Computed values

Compound, Symmetry, System, Method, V/N [Å^3/atom], lab value
GaAl3P2Bi2, "R3m, no. 160", +0.75% biaxial strain in the (0001) plane, PBEsol+D3(BJ), 25.1, -
Ga3AlPAs3, "Amm2, no. 38", +0.75% biaxial strain in the (001) plane, LAK, 23.3, -
BeCd2O3, "Imm2, no. 44", -0.8% biaxial strain in the (001) plane, GGA-PBEsol, 12.1, -
In3BAsSb3, "Pm, no. 6", -, MACE-MPA-0 (machine-learned potential), 29.7, -
Rh3AsP, "I212121, no. 24", +1.6% biaxial strain in the (100) plane, r²SCAN, 14.8, -
Hf4RhZn, "P4/mmm, no. 123", +3% biaxial strain in the (001) plane, GGA-PBEsol, 19.1, -
Si2Te5, "C2/m, no. 12", -, r²SCAN, 33.2, -
SnCl3Br, "Pmn21, no. 31", at 4.5 GPa, HSE06+D3, 26.0, -
InBNP, "P3m1, no. 156", at 7.5 GPa, GGA-PBEsol, 13.0, -
Mo4W5, "P-3m1, no. 164", -, PET-OMat-S (machine-learned potential), 16.0, -
BaCaHgSb2, Cmc21, -, r²SCAN, 33.3, -
Ag2Cu4AsPS8, "Pm, no. 6", -, DFT-LDA, 18.2, -
rutile titanium dioxide, -, at 2.5 GPa, BLYP, 10.8, TiO2 (P42/mnm) at ambient pressure: volume 10.41 Å³/atom (diffraction)
Nb3B4, Immm, -, HSE, 10.3, volume 10.97 Å³/atom (diffraction)
Cu2ZnAl2Se5, Cm, -, GGA-PBEsol, 21.5, -
NiIr7, "Fm-3m, no. 225", -, r²SCAN, 13.9, -
ZrSn2S2Se4, "P3m1, no. 156", -, vdW-DF, 28.1, -
NbCo3Al2, P4/mmm, -, TM, 12.1, -
Ta3Nb5, "P4/mmm, no. 123", -, HSE, 17.9, -
NbSnS2Se2, "P-1, no. 2", -, r2SCAN+D3(BJ), 23.4, -
Mg2Sc6O, Fm-3m, -, MACE-MPA-0 (machine-learned potential), 21.1, -
CoIr3Sb4TeSe3, "R3, no. 146", -, HSE, 20.0, -
kesterite Cu2ZnGeTe4, -, -, optPBE-vdW, 28.6, -
TiPtPd, "P4/nmm, no. 129", -, HSE12s, 15.3, -